Computed values

According to r²SCAN, Br4Cs2F2Pb in #139 (fixed Cs2PbF2Cl4 cell) has a theoretical energy band gap of 0.81 eV.

At the PET-OMat-S (machine-learned potential) level, HfMn2Zn3 in #123 (remark: not the ground state) shows a V/N of 15.2 Å³ per atom.

According to r²SCAN, AlBa2O6W in #225 has a V/N of 12.5 Å³ per atom.

At the LAK level, Si2Te3 in P-31m shows a density of states N(E) averaged over approximately EF ± 0.2 eV of 0.341 states/eV per atom.

According to PBEsol, CLu5Se4 in #87 has a ΔEf of -1.48 eV/atom.

At the r²SCAN+D4 level, NaBaLaBr6 in P3 shows a theoretical energy band gap of 3.61 eV.

At the PET-OMat-S (machine-learned potential) level, Fe2IrAl3 in P4/mmm shows a V/N of 12.5 Å³ per atom.

According to HSE06, AlSr3 in #123 has a theoretical energy band gap of 0.00 eV.

At the PBEsol level, ordered Sc2Te0.5Se2.5 in #5 (uniaxial strain ε = +1.2% along [100]) shows a theoretical lowest direct band-gap energy E_dir of 0.801 eV.

At the r²SCAN+D3(BJ) level, B4CCl6O in #160 shows a V/N of 21.3 Å³ per atom. When it is measured, the volume is 22.69 Å³/atom (292 K, diffraction).

According to r²SCAN, AgAsFLa in #129 has a V/N of 19.1 Å³ per atom.

According to PBEsol, Fe2MgMnN in #123 ((001) biaxial strain, ε∥ = +2%, ε⊥ = 0) has an E_strained − E_unstrained of 11.47 meV/atom and an average in-plane stress (tensile positive) of 7.959 GPa.

At the vdW-DF2 level, IrNi4 in #71 shows a magnetic moment of 0.47 Bohr magnetons per atom.

According to MS2, MoO2PSr in #123 (under an applied pressure of 4 GPa) has a V/N of 15.3 Å³ per atom.

At the r²SCAN level, AgNb3V5 in #44 shows a density of states N(E) averaged over approximately EF ± 0.2 eV of 1.004 states/eV per atom.

At the MS-PBEl level, CN3VZr3 in #123 (remark: not the ground state) shows a density of states N(E) averaged over approximately EF ± 0.2 eV of 0.341 states/eV per atom, a near-EF spin polarization of 36.89 % and a largest local spin magnetic moment μ_spin of 1.792 μB.

According to r²SCAN-L, AuGeSb in #216 (+3% uniaxial deformation along [110], cell otherwise fixed) has a density of states N(E) averaged over approximately EF ± 0.2 eV of 0.292 states/eV per atom, a Fermi velocity averaged over the Fermi surface of 7.150 10⁵ m/s, an E_strained − E_unstrained of 4.443 meV/atom and a uniaxial stress σ (positive in tension) of 2.283 GPa.

At the PET-OMat-S (machine-learned potential) level, Al5Co in #164 (remark: without LO-TO splitting) shows a highest Γ-point phonon frequency of 349 cm⁻¹.

At the LDA level, Sc2SeTe2 in #166 (remark: doubtful: the gap is so narrow that the bands may be crossed or inverted) shows a theoretical lowest direct band-gap energy E_dir of 0.880 eV.

At the PBEsol+U level, Cl5Rb2SbSe in #107 (remark: doubtful: the gap is so narrow that the bands may be inverted) shows a hole effective mass mh* harmonically averaged over directions of 0.822 m0.

According to rev-vdW-DF2, ordered Hf0.5Ti0.5Br3 in #162 ((11-20)-plane biaxial strain: +1.5%) (remark: doubtful: the k-mesh, or the interpolation on it, may be too coarse) has a magnetic moment of 0.07 Bohr magnetons per atom.

According to PBEsol, CoPt7 in Fm-3m (spins ferromagnetic) (remark: doubtful) has a magnetic moment of 0.48 Bohr magnetons per atom.

At the SevenNet-0 (machine-learned potential) level, K2HgSiTe4 in P4/nbm (P-42m order with 100% unlike pairs) shows a V/N of 35.0 Å³ per atom.

According to r²SCAN+rVV10, C6H4F4Cl2N2 in P-1 has a theoretical energy band gap of 3.33 eV.

At the HSE06 level, ordered Hf0.5Zr0.5Mo2O8 in #5 shows a theoretical lowest direct band-gap energy E_dir of 4.415 eV.

At the LDA level, Y2ScBN4 in Pmmm shows a theoretical energy band gap of 0.00 eV.

According to PBEsol, CaGeO8S2 in #166 has a V/N of 12.2 Å³ per atom.

According to HSE06, In5NAs3Sb in R3m has a theoretical energy band gap of 0.00 eV.

According to PBEsol+D3(BJ)+SOC, Kr in Fm-3m (+1% biaxial strain in the (111) plane) has a theoretical lowest direct band-gap energy E_dir of 6.953 eV. When unstrained Kr (solid, Fm-3m) is measured, the band gap is 11.7 eV (from Wannier series limit, n=2 and 3 lines, optical exciton series).

According to PBEsol, La2ZnPtO6 in P21/c has a lowest zone-centre optic mode frequency (negative when imaginary) of 73.32 cm⁻¹.

At the rev-vdW-DF2 level, ordered In0.75Ga0.25Te0.25Se0.75 in #160 (uniaxial strain ε = -0.8% along [11-20]) shows an E_strained − E_unstrained of 0.336 meV/atom and a uniaxial stress σ (positive in tension) of -0.427 GPa.

According to r²SCAN+D3(BJ), C14H10N4S4 in C2/m (-2.4% uniaxial strain along [001]) has a longest H–neighbour distance in the first coordination sphere of 1.082 Å and a strain averaged over the two transverse directions of 0.544 %.